formula  symmetry  case  functional  remark  result  experimental value
orthorhombic InP  Cmc2_1, No. 36  -  DFT (PBEsol)  -  mean atomic volume 25.4 Å3/atom  InP (F-43m): volume = 25.27 Å³/atom (diffraction)
monoclinic Cs5HBr3F  Cm, No. 8  -  HSE06 hybrid DFT  -  calculated E_g 4.08 eV  -
trigonal Hf2SnSe6  P-3m1, No. 164  -  N12-SX  -  calculated E_g 1.16 eV  -
monoclinic La3Tl3S3TeSe2  Cm, No. 8  +5.4% [100]/[010] shear strain  GAM  -  E(ε) − E(0) 6.099 meV atom⁻¹; shearing stress 1.052 GPa  -
Pt2AgZn  P4/mmm  -  DFT (PBEsol)  -  B_0 196 GPa  -
tetragonal AuCd2AlSe4  I-42m, No. 121  at the lattice parameters of AgCd2AlSe4  HSE06 hybrid DFT  -  calculated minimum vertical band gap 1.163 eV  -
orthorhombic CsRbSbF5  Amm2, No. 38  -  r2SCAN meta-GGA  -  frequency of the lowest Γ-point optical mode (negative values denote imaginary frequencies) 27.22 cm-1; mean clamped-ion dielectric constant 2.359; polarization-averaged long-wavelength refractive index 1.536  -
trigonal Sn2MoS2Se4  P-3m1, No. 164  -  DFT-LDA  -  magnetic moment 0.03 Bohr magnetons per atom  -
orthorhombic ordered K0.75Rb0.25F2  Immm, No. 71  -  PET-MAD-S 1.6 (machine-learned potential)  doubtful: the cell and its end members may not have kept one structure  mixing enthalpy with respect to I4/mmm RbF2 and I4/mmm KF2 4.399 meV atom⁻¹  -
orthorhombic La2Ir2Ni  Immm, No. 71  -  DFT-LDA  -  DOS near E_F (about ±0.2 eV) 0.512 states/eV per atom  -
tetragonal Mn3CoNi2  P4/mmm, No. 123  -  optB86b-vdW  -  calculated E_g 0.00 eV  -
hexagonal Hf2InN  P6_3/mmc, No. 194  -  HSE06 hybrid DFT  -  DOS near E_F (about ±0.2 eV) 0.302 states/eV per atom; VRH shear modulus G 103.5 GPa; E_VRH 254.0 GPa; C11 302.0 GPa; C12 74.30 GPa; C13 98.09 GPa  -
orthorhombic HfSi  Cmcm, No. 63  -  rMS-RPBEl  -  DOS near E_F (about ±0.2 eV) 0.249 states/eV per atom; Fermi-surface average of v_F 5.501 10⁵ m/s  -
tetragonal GaB2N2P  I-4m2, No. 119  under biaxial strain of +2.4% in the (001) plane, other dimensions fixed  DFT (PBEsol)  -  E(ε) − E(0) 15.54 meV atom⁻¹; average of the two in-plane principal stresses (tension taken as positive) 10.57 GPa  -
monoclinic CoAsO4  C2/m, No. 12  (100)-plane biaxial strain: -1.2%  r²SCAN+D3(BJ)  -  mean atomic volume 10.1 Å3/atom  -
triclinic Cd4Hg2S4TeSe  P1, No. 1  -  M08-HX  -  calculated E_g 3.37 eV  -
ZnCdSi2As4  I-4  -  r2SCAN meta-GGA  -  mean atomic volume 22.7 Å3/atom  -
KNaMg2Ge4O10F2  C2/m  -  r2SCAN meta-GGA  -  average distance from the Ge site to its 4 nearest neighbors 1.754 Å  -
rhombohedral In3Ga2B2P7  R3m, No. 160  -  r²SCAN+SOC  -  mean atomic volume 20.1 Å3/atom  -
orthorhombic Cs3TaTe2Po2  Fmm2, No. 42  -  DFT (PBEsol)  without LO-TO splitting  maximum zone-center phonon frequency (no LO-TO splitting) 218 cm-1  -
RhAl  R-3m  -  HSE12  -  DOS near E_F (about ±0.4 eV) 0.184 states/eV per atom  -
triclinic InGa2AlSb3As  P1, No. 1  -  r2SCAN meta-GGA  -  enthalpy of formation -0.28 eV atom⁻¹  -
rhombohedral Ga2Al3P3Sb2  R3m, No. 160  -  DFT (PBEsol)  -  enthalpy of formation -0.29 eV atom⁻¹  -
trigonal Sc2H2IBr3  P3m1, No. 156  -  rVV10  without LO-TO splitting  maximum zone-center phonon frequency (no LO-TO splitting) 949 cm-1  -
orthorhombic Sb2SSe2  Pnnm, No. 58  -  DFT (PBEsol)  -  B_0 41 GPa  -
orthorhombic CaCdCu4O6  Pmm2, No. 25  -  PET-OMAD-S (machine-learned potential)  without LO-TO splitting  maximum zone-center phonon frequency (no LO-TO splitting) 611 cm-1  -
trigonal AgSnGaF6  P312, No. 149  (11-20)-plane biaxial strain: -3%  DFT-LDA  -  mean atomic volume 14.2 Å3/atom  -
orthorhombic Ga4PAsSb2  Pmm2, No. 25  -  AM05  -  Debye temperature Θ_D from the average sound velocity 298.6 K  -
orthorhombic AuBO2  Fmmm, No. 69  -  DFT (PBEsol)  without LO-TO splitting  maximum zone-center phonon frequency (no LO-TO splitting) 1192 cm-1  -
tetragonal CaTaO3  P4/mbm, No. 127  -  DFT-LDA  -  C33 500.4 GPa; C44 52.91 GPa; highest Γ-point phonon frequency of the simulation cell 727.4 cm-1; ν (Hill average) 0.312; longitudinal sound velocity v_l (polycrystalline) 6.374 km s⁻¹; S-wave velocity of the polycrystalline material 3.329 km s⁻¹  -
tetragonal MgLa  P4/nmm, No. 129  -  WC  doubtful  Fermi-surface average of v_F 3.675 10⁵ m/s  -
orthorhombic Cd2Be2S3Se  Amm2, No. 38  under an applied pressure of 5 GPa  HSE06 hybrid DFT  -  calculated E_g 2.67 eV  -